{"compound": "Ta4NbC5", "space_group": "I4/m", "system": "(001) surface, 8.9 Å film", "method": "SevenNet-l3i5 (machine-learned potential)", "surface energy [J/m²]": 1.5}
{"compound": "Cs3H2F", "space_group": "No. 164", "system": "neutral vacancy on the Cs sublattice (next to 3 F and 3 H), cell size N_atoms = 24", "method": "DFT-r2SCAN", "mean outward shift of the defect site's first shell of neighbours [Å]": 0.251, "largest shift of a host atom [Å]": 0.259}
{"compound": "MgHgZn2Te4(11-20)", "space_group": "No. 156", "system": "11.0 Å thin film", "method": "SCAN+rVV10", "remark": "doubtful: it includes the strain energy of another functional's geometry", "surface energy [J/m²]": 0.3}
{"compound": "Sc6MgZnO2", "space_group": "No. 225", "method": "DFT-HSE06", "volume [Å³ per atom]": 17}
{"compound": "Sn6Ge7Si3", "space_group": "No. 6", "system": "neutral vacancy on the Sn sublattice (site 2 of 6), 32-atom cell, chemical potentials of the pure elements", "method": "MACE-MPA-0 (machine-learned potential)", "formation energy [eV]": 1.4}
{"compound": "GaAl3As4", "space_group": "No. 121", "system": "Cd-on-Al substitution (site 1 of 2), on 1 of 12 sublattice sites", "method": "DFT-r2SCAN", "remark": "doubtful", "net spin moment of the cell [μB]": 0.266, "largest spin moment on one atom [μB]": 0.029}
{"compound": "Sr4MoAlO8", "space_group": "Cmmm", "system": "neutral O vacancy (next to 1 Al), 28-atom cell, from the pure elements", "method": "r2SCAN+D3(BJ)", "remark": "doubtful: it includes the strain energy of another functional's geometry", "formation energy [eV]": 5.1}
{"compound": "In7P2As2Sb3", "space_group": "No. 1", "system": "neutral vacancy on the In sublattice (site 1 of 7), 28-atom cell, chemical potentials of the pure elements", "method": "MACE-MPA-0 (machine-learned potential)", "formation energy [eV]": 1.8}
{"compound": "Mg3RuPd2In2Ge", "space_group": "No. 38", "method": "SOGGA", "formation energy [eV per atom]": -0.4}
{"compound": "HfZr3N4", "space_group": "No. 123", "method": "DFT (LDA)", "density of states within about 0.2 eV of the Fermi level [states/eV per atom]": 0.315}
{"compound": "dittmarite-type KH2MnPO5", "method": "mTASK", "remark": "not the ground state", "mean electron effective mass [electron masses]": 0.59}
{"compound": "NiIn6Bi2(10-10)", "space_group": "No. 189", "system": "20.6 Å thin film", "method": "DFT-HSE06", "remark": "doubtful: it includes the strain energy of another functional's geometry", "surface energy [J/m²]": 0.3}
{"compound": "SnGe13C2", "space_group": "No. 8", "system": "neutral vacancy on the Ge sublattice (site 13 of 13), 48-atom cell, chemical potentials of the pure elements", "method": "DFT-r2SCAN", "remark": "doubtful: a label or description may not fit the structure that was computed", "formation energy [eV]": 0.5}
{"compound": "La2PdSi3", "space_group": "No. 69", "system": "Ba-on-La substitution (next to 4 Pd and 8 Si), on 1 of 8 sublattice sites", "method": "DFT-PBEsol", "substitution energy [eV]": 1.2}
{"compound": "MgHf4Zr5(1 1 0)", "space_group": "No. 123", "system": "8.9 Å thin film", "method": "DFT-PBEsol", "surface energy [J/m²]": 1.6}
{"compound": "Sc5CoNi4", "space_group": "P4/mmm", "system": "(110) surface, 8.8 Å film", "method": "DFT-PBEsol", "mean distance to the nearest neighbour [Å]": 2.561, "distance between the film's outermost nuclei [Å]": 6.727, "shortest distance between two atoms [Å]": 2.462}
{"compound": "La6YS8", "space_group": "No. 139", "system": "neutral interstitial Y, 30-atom cell, chemical potentials of the pure elements", "method": "AM05", "remark": "doubtful: it includes the strain energy of another functional's geometry", "formation energy [eV]": -1.5}
{"compound": "InBr3", "space_group": "No. 12", "method": "HSE06+D3", "computed band gap [eV]": 3.8}
{"compound": "Zr3S3Se2Te", "space_group": "No. 156", "method": "LDA (VWN)", "density of states within about 0.4 eV of the Fermi level [states/eV per atom]": 0.252}
{"compound": "Sb2AsTeS", "space_group": "No. 12", "method": "DFT (LDA)", "remark": "doubtful: it includes the strain energy of another functional's geometry", "formation energy [eV per atom]": -0.1}
{"compound": "A15 Nb3Pt", "space_group": "No. 223", "system": "Be-on-Pt substitution, on 1 of 8 sublattice sites", "method": "DFT-PBEsol", "density of states within about 0.4 eV of the Fermi level [states/eV per atom]": 0.983}
{"compound": "TiV2(1 1 0)", "space_group": "No. 139", "system": "8.6 Å thin film", "method": "BEEF-vdW", "density of states within about 0.2 eV of the Fermi level [states/eV per atom]": 1.612}
{"compound": "Ga2AlN3", "space_group": "No. 115", "system": "C-on-N substitution (site 1 of 3), on 1 of 24 sublattice sites", "measured": "Ga2AlN3 (alloy, P63mc): band gap = 4.09 eV (film, photoluminescence peak)", "method": "MS-PBEl", "remark": "doubtful", "computed widest gap near the Fermi level [eV]": 1.899}
{"compound": "GaAlTeSe", "space_group": "No. 156", "system": "neutral vacancy on the Al sublattice (site 3 of 4), 48-atom cell, chemical potentials of the pure elements", "method": "r2SCAN+D3(BJ)", "formation energy [eV]": 2.3}